First-principles data

We ran PBEsol, at 0 K, by one route on rhombohedral NbScMg2O6 in #146 and found that its Ps is 86.9 μC/cm2.
We ran r²SCAN+rVV10 on KYSiS4 in P21 and found that its conduction-band effective mass is 1.40 m₀.
When Nb2Pt3Sn2Sb in Imm2 is calculated with r2SCAN, the magnetization M is 0.00 Bohr magnetons per atom.
We ran r²SCAN, from the optical spectrum on cubic ReO3 in #221 (wavelength: 633, thickness: 10) and found that its Drude plasma frequency is 5.88 eV. Experiment gives ReO3 (Pm-3m) a plasma energy of 5.5 eV.
When monoclinic SnOF2 in #15 is calculated with HSE06, the theoretical energy gap is 3.65 eV.
When tetragonal SnZnCu2S4 in #121 is calculated with r2SCAN, the formation energy from the elements is -0.57 eV per atom. Experimentally, SnZnCu2S4 (I-4) has a formation enthalpy of -467.6 kJ/mol.
We ran Boltzmann equation in r²SCAN on monoclinic TaLa2NaO6 in #14 (temperature: 300) and found that its average κL at 300 K (BTE, r2SCAN) is 2.18 W/(m·K), its smallest principal value of the lattice thermal conductivity tensor at 300 K calculated with the r²SCAN functional is 2.00 W/(m·K), its maximum-to-minimum directional phonon thermal conductivity ratio at 300 K from the r²SCAN functional is 1.2, its mode-averaged phonon linewidth normalized by frequency at 300 K with the r2SCAN meta-GGA is 3.8 % and its coherence fraction κC/(κP + κC) at 300 K from r2SCAN BTE calculations is 18 %.
We ran r2SCAN on orthorhombic Ti2Al5NaO12 in #55 (remark: without LO-TO splitting) and found that its highest-frequency Γ mode without LO–TO splitting is 922 cm-1.
We ran r2SCAN on L10 PdNi and found that its volume per atom is 12.9 A^3/atom.
When LuVC2 in P63/mmc is calculated with a learned potential, Reuss's bound at 300 K, on a structure that the potential relaxed and DFT didn't, the Reuss bulk modulus at 300 K from a machine-learning interatomic potential is 197.8 GPa.
When rhombohedral ScAuGeTe3 in #160 is calculated with HSE06, the theoretical energy gap is 0.57 eV.
When orthorhombic ZnNa2S2 in #72 is calculated with perturbation theory for the dielectric response (r²SCAN), the high-frequency relative permittivity used in polaron modelling is 3.99.
We ran r2SCAN on hexagonal Sc2NSe in #194 and found that its theoretical energy gap is 0.00 eV.
When rhombohedral HfPb2BaO6 in #146 is calculated with r2SCAN, the conduction-band effective mass is 0.50 m₀.
We ran r2SCAN on orthorhombic LiClO4 in #33 and found that its volume per atom is 12.0 A^3/atom. In the lab, LiClO4 (Pnma) shows a volume of 11.91 Å³/atom (173 K, diffraction).
We ran r²SCAN+rVV10 on LaCl9 in P3 and found that its formation energy from the elements is -1.19 eV per atom.
We ran r2SCAN on rhombohedral Zn2MgTeO6 in #146 and found that its density is 5.88 g/cm^3 and its cohesive energy of the solid is 4.13 eV per atom.
We ran r2SCAN on tetragonal ordered Cs0.5Rb0.5N3 in #83 and found that its K0 is 19 GPa.
When LaFe2Ge2 in I4/mmm is calculated with LDA, the density is 8.10 g/cm^3 and the density of states at the Fermi energy is 0.67 per eV per atom.
When monoclinic ZnAsP in #4 is calculated with HSE06, the εs is 9.7.
When monoclinic LiO2 in #12 is calculated with r²SCAN+rVV10, the formation energy from the elements is -0.86 eV per atom.
When tetragonal CuLiO in #139 is calculated with r2SCAN, the density is 4.27 g/cm^3 and the cohesive energy of the solid is 4.07 eV per atom.
We ran r2SCAN on LaScSi2H2 in Amm2 and found that its volume per atom is 15.5 A^3/atom.
When LiSrAs in Pnma is calculated with DD-RSH-CAM with spin-orbit coupling, the theoretical Eg^dir − Eg (DD-RSH-CAM) is 0.00 eV.